Calculated properties

V2AgO4 (I41/amd) (AFM, alternating (110) planes) was studied in DFT (PBE), where its magnetic moment per atom equals 0.0 Bohr magnetons per atom.
Within DFT (PBEsol), KNaMnF4 (I4mm) is found to have a magnetic moment per atom of 0.0 Bohr magnetons per atom.
Within DFT (PBE), Li3CaMnP3 (R-3) is found to have a magnetic moment per atom of 0.0 Bohr magnetons per atom.
Cd2CrMnF10 (P21/c) was studied in r2SCAN meta-GGA, where its magnetic moment per atom equals 0.5 Bohr magnetons per atom.
Cs3MnBr5 (I4/mcm) was studied in DFT (PBEsol), where its magnetic moment per atom equals 0.6 Bohr magnetons per atom.
Within DFT (PBEsol), TiVO4 (I-4m2) (biaxially strained by +0.75% in the (110) plane) is found to have a magnetic moment per atom of 0.2 Bohr magnetons per atom.
Within DFT (PBEsol), Sr2TiCrO6 (P4/mmm) is found to have a magnetic moment per atom of 0.2 Bohr magnetons per atom.
Within WC, FeMoPBi (P3m1) is found to have a magnetic moment per atom of 0.3 Bohr magnetons per atom.
Within PBE+U, Li3Fe4NbO8 (C2/m) is found to have a magnetic moment per atom of 0.0 Bohr magnetons per atom.
MnFeCoSn (F-43m) (-0.75% uniaxial deformation along [110]) was studied in DFT (PBEsol), where its magnetic moment per atom equals 1.0 Bohr magnetons per atom. As measured, unstrained MnFeCoSn (F-43m) has a saturation moment per atom of 1.025 μB (5 K, SQUID-VSM magnetometry).
WVO4 (Immm) was studied in LDA+U, where its magnetic moment per atom equals 0.0 Bohr magnetons per atom.
Within PBE+U, EuAu3Al7 (R-3c) is found to have a magnetic moment per atom of 0.6 Bohr magnetons per atom.
VWO5 (Pmn21) (biaxially strained by +1.2% in the (001) plane) was studied in LAK, where its magnetic moment per atom equals 0.1 Bohr magnetons per atom.
VTi2ZrN4 (P2/m) was studied in WC, where its magnetic moment per atom equals 0.1 Bohr magnetons per atom.
TiFeO3 (R3c) (-1% biaxial strain in the (0001) plane) was studied in DFT (PBE), where its magnetic moment per atom equals 0.0 Bohr magnetons per atom.
CoCuIr4O8 (F-43m) was studied in DFT (PBEsol), where its magnetic moment per atom equals 0.2 Bohr magnetons per atom.
Zr2MoSnTe8 (P2/m) was studied in DFT (PBE), where its magnetic moment per atom equals 0.1 Bohr magnetons per atom.
FeNbO2Se2 (Cmmm) was studied in revPBE (remark: not the ground state), where its magnetic moment per atom equals 0.6 Bohr magnetons per atom.
Ti2CrMoAl12 (P4/mmm) (+1.5% uniaxial deformation along [100]) was studied in DFT (PBEsol), where its magnetic moment per atom equals 0.1 Bohr magnetons per atom.
Within r2SCAN meta-GGA, NaPdMnF6 (P42nm) is found to have a magnetic moment per atom of 0.4 Bohr magnetons per atom.
AuMnVF6 (P42nm) was studied in PBE+U, where its magnetic moment per atom equals 0.8 Bohr magnetons per atom.
Within PW91, Co3Ag (Pmmm) is found to have a magnetic moment per atom of 1.3 Bohr magnetons per atom.
Within DFT (PBE), Mn2Co3Ni3 (P-4m2) (+2% uniaxial deformation along [001]) is found to have a magnetic moment per atom of 1.3 Bohr magnetons per atom.
Li2MnCoAs2 (P-4m2) (-0.8% uniaxial deformation along [100]) was studied in DFT (PBE) (remark: doubtful), where its magnetic moment per atom equals 0.3 Bohr magnetons per atom.